compound, space group, system, functional, remark, result, observed
Co₂RuScC, P4/mmm, biaxially strained by +2% in the (001) plane, TASK, -, total magnetic moment per atom 0.3 μB per atom, -
Pt₃PdFe₄, I4/mmm, -, PET-OMat-S (machine-learned potential), -, formation energy -0.2 eV atom⁻¹, -
Hf₂CS, R3m, -, r2SCAN meta-GGA, doubtful, phonon-limited basal-plane resistivity at 300 K 29.81 uOhm cm; phonon resistivity ρ_ph parallel to c at T = 300 K 62.45 uOhm cm; total EPC strength λ 0.104; electron MFP at 300 K 26.21 nm, -
WO₂, Fm-3m, -, PET-OMat-S (machine-learned potential), -, atomic volume 11 Å³/atom, WO2 (P21/c): volume 11.09 Å³/atom (diffraction)
Tl2CdZnF6, P4/mmm, +1.2% biaxial strain in the (001) plane, optB88-vdW, -, atomic volume 16 Å³/atom, -
VTi₂C₂Si, P3m1, -, PET-MAD-S 1.6 (machine-learned potential), -, formation energy -0.8 eV atom⁻¹, -
HfNb5Pd2, Immm, -, SCAN+rVV10, doubtful: it includes the strain energy of another functional's geometry, formation energy -0.1 eV atom⁻¹, -
stannite SnCdCu₂S₄, -, under uniaxial strain of +3.6% in the [100] direction, DFT-LDA, without LO-TO splitting, highest phonon wavenumber at q = 0 (without LO–TO splitting) 339 cm⁻¹, -